Relaxed structures from a DFT study of Li on Ca's site in CaF2 (Fm-3m)

They can include metastable forms and reference structures, such as a clean host or a free molecule. Learned potentials proposed many of the starting structures, and made any amorphous part.

A periodic cell (Ca19F40Li, charge -1), relaxed in r2SCAN with forces of up to 0.10 eV/Å left:
60
Lattice="-2.7192 5.4383 8.1575 8.1575 5.4383 2.7192 -8.1575 5.4383 -2.7192" pbc="T T T"
F -6.761 6.826 -1.33
Ca -2.69 2.686 -0.004
Ca -5.456 5.446 -0.035
Ca -2.7 8.194 -0.014
Li 0.041 10.546 0.128
F -4.082 4.075 1.342
F -1.357 4.098 1.348
F -4.083 6.806 1.335
F -1.368 6.807 1.34
F 1.347 4.095 1.357
F 4.055 4.085 1.365
F -6.795 6.793 1.38
F 1.343 6.806 1.366
F 4.04 6.801 1.369
F -4.081 9.522 1.362
F -1.348 9.523 1.352
F 1.348 9.522 1.357
Ca -0.003 2.686 2.688
Ca -2.725 5.437 2.695
Ca 2.701 5.44 2.723
Ca -5.439 8.161 2.715
Ca -0.01 8.185 2.704
Ca -2.684 10.888 2.699
F -4.081 6.795 4.042
F -1.373 6.795 4.035
F -1.363 4.08 4.063
F 1.351 4.076 4.077
F 1.34 6.807 4.081
F 4.052 6.79 4.08
F 6.759 6.833 4.119
F -9.522 9.529 4.093
F -6.79 9.52 4.074
F -4.069 9.517 4.073
F -1.354 9.52 4.091
F 1.363 9.524 4.083
F -4.054 12.249 4.076
F -1.346 12.238 4.111
Ca 2.722 8.159 5.438
Ca -5.417 10.881 5.43
Ca -0.036 5.444 5.459
Ca -2.718 8.128 5.463
Ca 0.005 10.88 5.455
Ca -2.713 13.637 5.46
F -4.135 6.853 6.737
F -1.294 6.867 6.73
F 1.395 6.79 6.795
F -6.786 9.522 6.787
F -4.071 9.539 6.798
F 1.362 9.514 6.804
F 4.077 9.529 6.782
F -1.362 9.55 6.808
F -6.767 12.238 6.786
F -4.063 12.239 6.792
F 1.363 12.245 6.815
F -1.352 12.25 6.811
Ca -0.025 8.13 8.156
Ca -2.72 10.888 8.155
Ca 2.74 10.882 8.193
Ca -0.02 13.629 8.162
F 4.064 9.505 9.504

A periodic cell (Ca19F40Li, charge +1, net moment 2 μB), relaxed in HSE06:
60
Lattice="-2.7192 5.4383 8.1575 8.1575 5.4383 2.7192 -8.1575 5.4383 -2.7192" pbc="T T T"
F -4.185 6.852 -1.297
Ca -2.82 2.838 0.012
Ca -5.424 5.381 -0.001
Ca -0.011 5.453 0
Ca -2.705 8.174 0.035
Li 0.024 10.209 0.033
F 1.268 1.124 0.589
F -6.813 6.826 1.086
F 1.384 6.743 1.333
F 1.364 3.982 1.368
F -4.102 4.119 1.378
F -1.399 4.106 1.382
F 4.083 4.126 1.379
F -1.353 6.8 1.416
F -4.095 9.526 1.356
F -1.338 9.519 1.355
F 1.361 9.473 1.391
F -4.092 6.804 1.47
Ca -0.05 2.854 2.749
Ca 2.731 5.464 2.729
Ca -5.444 8.183 2.724
Ca 0.015 8.171 2.724
Ca -2.734 10.845 2.687
Ca -2.728 5.488 2.791
F 6.849 6.824 3.832
F -1.371 12.275 3.917
F -1.365 4.12 4.107
F 1.345 4.097 4.095
F 1.373 6.799 4.086
F 4.117 6.828 4.073
F -9.538 9.52 4.108
F -6.785 9.529 4.089
F -4.075 9.535 4.067
F 1.359 9.534 4.103
F -1.364 9.555 4.077
F -4.082 12.242 4.085
F -1.354 6.841 4.194
F -4.078 6.838 4.327
Ca 2.724 8.164 5.446
Ca -2.691 8.279 5.436
Ca -5.452 10.911 5.435
Ca 0.002 10.921 5.378
Ca 0.009 5.413 5.484
Ca -2.745 13.623 5.454
F -1.38 12.243 6.734
F 1.357 12.25 6.693
F 1.353 6.83 6.815
F -4.093 9.482 6.793
F 4.076 9.541 6.798
F -6.805 9.563 6.782
F -1.334 9.563 6.796
F 1.385 9.564 6.793
F -4.121 12.213 6.827
F -1.337 6.87 6.857
F -3.978 6.729 7.331
Ca 0.098 8.269 8.138
Ca -0.022 13.611 8.13
Ca 2.716 10.838 8.184
F 4.074 9.489 9.521
F 1.427 12.286 9.473

A periodic cell (Ca19F40Li, charge +1, net moment 2 μB), relaxed in DD-RSH-CAM:
60
Lattice="-2.7192 5.4383 8.1575 8.1575 5.4383 2.7192 -8.1575 5.4383 -2.7192" pbc="T T T"
F -4.044 4.12 -1.31
F -4.313 6.848 -1.3
Ca 0.007 5.457 0.014
Ca -2.736 8.175 0.027
Li 0.034 9.898 0.013
Ca -2.761 2.836 0.141
Ca -5.395 5.354 0.068
F 0.866 1.02 0.388
F -6.824 6.815 1.07
F -1.308 9.511 1.314
F 1.331 3.897 1.368
F -4.083 4.111 1.429
F -1.383 4.227 1.409
F 1.464 6.724 1.365
F -1.326 6.852 1.359
F -4.073 9.532 1.352
F 1.395 9.468 1.388
F -4.085 6.809 1.474
Ca -5.431 8.205 2.729
Ca 0.036 8.168 2.719
Ca -2.664 10.94 2.66
Ca -0.138 2.851 2.809
Ca 2.715 5.423 2.757
Ca -2.717 5.513 2.794
F 4.033 6.814 4.041
F -4.049 9.561 4.043
F -1.309 9.601 4.021
F 1.338 4.1 4.125
F 1.34 6.788 4.106
F -1.359 6.87 4.071
F -9.526 9.487 4.142
F -6.781 9.52 4.108
F 1.383 9.52 4.107
F -4.071 12.249 4.081
F -1.363 12.304 4.146
F -1.398 4.159 4.151
F 6.707 7.015 4.206
F -4.077 6.848 4.331
Ca -2.602 8.329 5.343
Ca 2.719 8.124 5.448
Ca -5.433 10.871 5.432
Ca 0.009 10.944 5.385
Ca -0.029 5.462 5.506
Ca -2.74 13.606 5.472
F -1.297 6.977 6.721
F 1.376 12.235 6.69
F 1.38 6.805 6.847
F -4.058 9.406 6.804
F 1.36 9.52 6.763
F 4.068 9.53 6.802
F -1.33 9.626 6.771
F -4.161 12.193 6.818
F -1.377 12.268 6.836
F -3.897 6.771 6.967
Ca 0.049 8.253 8.087
Ca 2.674 10.777 8.086
Ca 0.045 13.597 8.162
F 4.084 9.494 9.541
F 1.337 9.563 9.497
F 1.639 12.297 9.463
